| crystal | symmetry | theory | remark | net magnetic moment [μB per atom] | measured |
|---|---|---|---|---|---|
| Li5Fe3Ti2O10 | P-1 | r2SCAN+U | - | 0.00 | - |
| Mg2Ag5In | Pbam | r2SCAN | - | 0.00 | - |
| Cd2SeS | P-4m2 | PBEsol | - | 0.00 | - |
| AgCuHgSiS4 | I-4 | r2SCAN | - | 0.00 | - |
| Si3TeS2 | P3m1 | rev-vdW-DF2 | - | 0.00 | - |
| AgTaS3 | Cmcm | r2SCAN | - | 0.00 | - |
| SnNb16V15O80 | Cm | r2SCAN | the magnetic order is undecided | 0.01 | - |
| Ba16Zr7MoO32 | P4/mmm | r2SCAN0 | the magnetic order is undecided | 0.04 | - |
| Sc4As2O | I4/mmm | r2SCAN | - | 0.00 | - |
| IrCu47Sn16 | Cm | r2SCAN | - | 0.00 | - |
| YBi7Cd16Sb8O48 | R3 | r2SCANh | - | 0.00 | - |
| Cs2CdTe2 | Ibam | HSE06+D3 | - | 0.00 | - |
| Ba3Te4O11 | P-1 | r2SCAN+rVV10 | - | 0.00 | - |
| LiGd5 | Pmma | r2SCAN | the magnetic order is undecided | 0.00 | - |
| Ba2CaSi4B2O14 | I-42m | PBE0 | - | 0.00 | - |
| Fe3GeTe2 | P63/mmc | r2SCAN | the magnetic order is undecided | 1.18 | saturation moment per atom = 0.7391 μB (2 K, vibrating-sample magnetometry) |
| TmNi3Zn9 | C2/m | r2SCAN | 4f moments left out | 0.00 | - |
| alpha-PbF2 | - | HSE06+D3 | - | 0.00 | - |
| Li2BaSrH6 | P4/mmm | HSE06 | - | 0.00 | - |
| NbWS4 | Pmmn | r2SCAN+rVV10 | - | 0.00 | - |
| Ag2SnTe2S | Cmc21 | r2SCAN | - | 0.00 | - |
| RbCuZrTe3 | Cmcm | r2SCANh | - | 0.00 | - |
| LiV6Se8 | P1 | r2SCAN+rVV10 | the magnetic order is undecided | 0.21 | - |
| Y3HgTe2 | Immm | r2SCAN+rVV10 | - | 0.00 | - |
| Ba9Sc2Si6O24 | R-3 | r2SCAN | - | 0.00 | - |
| Ca5VO6 | C2/m | r2SCAN+U | - | 0.00 | - |
| Sc3TlN | Pm-3m | r2SCAN | - | 0.00 | - |
| La2CuInW4O16 | P1 | HSE06 | - | 0.00 | - |
| Be16Ge8Si8SbP31 | P1 | r2SCANh | - | 0.00 | - |
| W2Ni21B6 | Fm-3m | r2SCAN | - | 0.00 | - |
| Mo7SiS16 | Cm | r2SCAN+D4 | - | 0.00 | - |
| CoAsS | P213 | r2SCAN | - | 0.00 | - |